First-principles data

rhombohedral antimony selenide, 2D form, 2-layer stack
functional: HSE06+D3(BJ)
remark: doubtful: the step to a band edge, which was taken from another method's bands, may not hold here
ionization potential: 5.4 eV
experiment: Sb2Se3 (orthorhombic, Pbnm setting, Pnma): ionisation energy 5.13 eV ((100) face, XPS valence band edge and secondary electron cut-off)

LaOSbZn, (100)-cut slab, slab thickness of about 8 Å, surface indexed in the ordered cell
functional: r2SCAN+D3(BJ)
ionization potential: 3.1 eV

Al5As4P (R3m, #160), (11-20) slab, film thickness 6.0 Å
functional: GGA-PBE
ionization potential: 5.4 eV

GeO4Pb, (010)-cut slab, approximately 10 Å in thickness, {110}-oriented with respect to the parent tetragonal axes
functional: rev-vdW-DF2
ionization potential: 7.3 eV

Zn2SSe (P3m1), (11-20) surface, 3.9 Å film
functional: HSE06@PBE
ionization potential: 6.9 eV

gallium selenide, 2D form
functional: GGA-PBE
ionization potential: 5.8 eV

rutile-type silica, (0 0 1) slab, film thickness 8.1 Å
functional: r²SCAN
ionization potential: 7.1 eV
experiment: SiO2 (amorphous): ionisation energy 9.4 eV

AlAs3GaIn (Imm2, #44), (1 0 0) slab, film thickness 10.3 Å
functional: PBEsol+D3
ionization potential: 5.0 eV

ScBiSb2Se2Te4, sheet
functional: HSE
ionization potential: 5.6 eV

GaVC2 (P63mc), (11-20) surface, 4.9 Å film
functional: LDA
ionization potential: 4.7 eV

Ge4Se2SnTe3 (Cm, #8), (0 1 0) slab, film thickness 6.2 Å
functional: rSCAN
ionization potential: 4.9 eV

LiSbSr (Pnma, #62), (0 1 0) slab, film thickness 4.7 Å
functional: GGA-PBEsol
ionization potential: 3.3 eV

CaP2Zn2 (P-3m1, #164), (11-20) slab, film thickness 8.0 Å
functional: LAK
ionization potential: 4.5 eV
experiment: CaP2Zn2 (P-3m1): ionisation energy 5 eV (powder, photoelectron yield spectroscopy)

In2GaAlAs4 (Cm), (010) surface, 8.4 Å film
functional: GGA-PBE
ionization potential: 5.0 eV

aluminum antimonide, (1 1 0) slab, film thickness 4.4 Å
functional: HSE06@PBE
ionization potential: 5.5 eV
experiment: ionisation energy 5.15 eV (single crystal, (110) face, photoelectric threshold)

zabuyelite (lithium carbonate) (C2/c, #15), (0 0 1) slab, film thickness 8.7 Å
functional: GGA-PBE
ionization potential: 6.0 eV